tetra-auricupride (AuCu), under 6 GPa pressure by EAM (force field) (remark: doubtful: it relaxed to a cell whose proportions differ from the given one's by over 8%) => atomic volume 13.7 Å³ per atom [measured: AuCu (P4/mmm) at ambient pressure: volume 14.39 Å³/atom (diffraction)]
Sb₂STe₂ (P3m1), under biaxial strain of -2.4% in the (0001) plane by PET-MAD-S 1.6+D3(BJ) (machine-learned potential) => atomic volume 28.9 Å³ per atom
Ga₆PNAs₃Sb (Cm), under biaxial strain of +1% in the (010) plane by PBE => atomic volume 22.1 Å³ per atom
Bh CoPt (P6̄m2) by MACE-MPA-0 (machine-learned potential) => atomic volume 13.7 Å³ per atom [measured: CoPt (P4/mmm): volume 13.34 Å³/atom (diffraction)]
LiSnNO (Pca2₁) by PBE+D3(BJ) => atomic volume 13.1 Å³ per atom
Ge₂ZrTiO₆ (Fm3̄m) by LAK => atomic volume 13.0 Å³ per atom
CdZnSeTe (P3m1) by PBE+D3 => atomic volume 28.8 Å³ per atom
ZrSnO₄ (Cmmm) by LDA => atomic volume 12.1 Å³ per atom
orthorhombic tridymite (silicon dioxide) (C222₁) by MACE-MPA-0 (machine-learned potential) => atomic volume 15.8 Å³ per atom [measured: volume 15.08 Å³/atom (diffraction)]
Sn5S4Se (Immm) by LDA => atomic volume 23.6 Å³ per atom
α-stannous oxide by LDA => atomic volume 16.7 Å³ per atom [measured: volume 18.13 Å³/atom (296 K, diffraction)]
SiGeO₄ (P2₁/c), under biaxial strain of +2.25% in the (001) plane by rigid-ion Morse (force field) => atomic volume 9.1 Å³ per atom
CoAgCu₂ (Pmm2), -0.8% [001] uniaxial strain by PET-OMat-S (machine-learned potential) => atomic volume 13.2 Å³ per atom
SnN (Fm3̄m) by MACE-MPA-0 (machine-learned potential) => atomic volume 14.8 Å³ per atom
Mo₄MnFeB₄ (P4/m) by PBEsol => atomic volume 10.3 Å³ per atom
Hg8Te3Se2S3 (P4mm) by SevenNet-0 (machine-learned potential) => atomic volume 35.2 Å³ per atom
Cd3TeO6 (P21/c), -1% biaxial strain in the (001) plane by PBEsol => atomic volume 12.5 Å³ per atom
CrV4TaO12 (Cmmm) by PBE => atomic volume 10.4 Å³ per atom
Zn₄ZrP₂As₂ (P4/mmm) by PBEsol => atomic volume 19.2 Å³ per atom
Sc2In3Al2N7 (R3m) by PET-OMat-S (machine-learned potential) => atomic volume 11.3 Å³ per atom
LaRu₃Si₂ (P6/mmm), under 12 GPa pressure by PBE => atomic volume 15.9 Å³ per atom [measured: LaRu3Si2 (P63/m) at ambient pressure: volume 16.55 Å³/atom (diffraction)]
Tl₂ZnHgBr₆ (P4/mmm), under 4.5 GPa pressure by PET-OMAD-S (machine-learned potential) => atomic volume 27.0 Å³ per atom
AlIn3NSb3 (R3m) by PBEsol => atomic volume 27.0 Å³ per atom
dinickel germanide (Ni₂Ge) (P6₃/mmc), under 20 GPa pressure by PBE => atomic volume 10.9 Å³ per atom
GeSi₂N₄ (Pm), +1% [010] uniaxial strain by GFN1-xTB (tight binding) => atomic volume 11.9 Å³ per atom
zinc-blende SiGe (F-43m) by r2SCAN+rVV10 => atomic volume 21.3 Å³ per atom
zinc(II) selenide (ZnSe) (Fm3̄m) by PBEsol => atomic volume 18.3 Å³ per atom [measured: ZnSe (F-43m): volume 22.76 Å³/atom (diffraction)]
CuAl₅ (P3̄m1) by LDA => atomic volume 14.8 Å³ per atom
InGa₄As₅ (R3m), +0.8% [11̄00] uniaxial strain by PBE => atomic volume 25.0 Å³ per atom
4H-zinc(II) sulfide, initially P63mc, polymorph 2 by WC => atomic volume 19.1 Å³ per atom [measured: volume 19.81 Å³/atom (4-layer polytype, diffraction)]
CdZn₂SSe₂ (P3m1) by Stillinger-Weber (force field) => atomic volume 23.5 Å³ per atom
GeBiSbTe4 (P2/m), +3% biaxial strain in the (100) plane by PET-OMat-S (machine-learned potential) => atomic volume 31.5 Å³ per atom